crystal; symmetry; case; method; remark; result; measured
cubic barium zirconate; #221; starting from the Pm-3m structure; DFT-PBE; -; volume per atom 15.2 A^3/atom; volume = 14.73 Å³/atom (diffraction)
monoclinic BST50; #8; (001) in-plane biaxial strain of +3%; PET-OMat-S (machine-learned potential); -; volume per atom 13.3 A^3/atom; -
Ga5ScN6; R3; on the lattice of Ga5AlN6; hybrid DFT (HSE06); -; calculated Eg 3.94 eV; -
cubic Al3InP4; #215; uniaxial strain ∥ [001]: -0.5%; PBE+D3(BJ); -; softest optical mode frequency at q = 0 (negative if unstable) 90.20 cm-1; -
CdMgSSe; R3m; -; DFT (LDA); -; compression modulus 59 GPa; -
rhombohedral Ca4PdO6; #167; -; DFT (r2SCAN); doubtful; orientationally averaged effective hole mass (harmonic average) 1.948 m₀; -
hexagonal VNbN2; #187; -; DFT-PBE; -; volume per atom 9.7 A^3/atom; -
orthorhombic Ca2Mg2HfScGe4; #38; -; DFT-PBEsol; -; longest Ge–neighbour distance in the first coordination sphere 3.030 Å; -
monoclinic HfGe2TiO8; #12; -; r²SCAN0; -; calculated Eg 4.30 eV; -
Al4PAsSb2; Cm; +2% biaxial strain in the (100) plane; MACE-MPA-0+D3(BJ) (machine-learned potential); without LO-TO splitting; highest-frequency Γ mode without LO–TO splitting 401 cm-1; -
hexagonal ZnPbSi; #194; -; DFT-PBE; doubtful; mean density of states in a window of roughly ±0.2 eV centred on EF 0.498 states/eV per atom; -
tetragonal LuNi2Si2; #139; (001) in-plane biaxial strain of -2%; DFT (LDA); -; mean density of states in a window of roughly ±0.2 eV centred on EF 0.669 states/eV per atom; -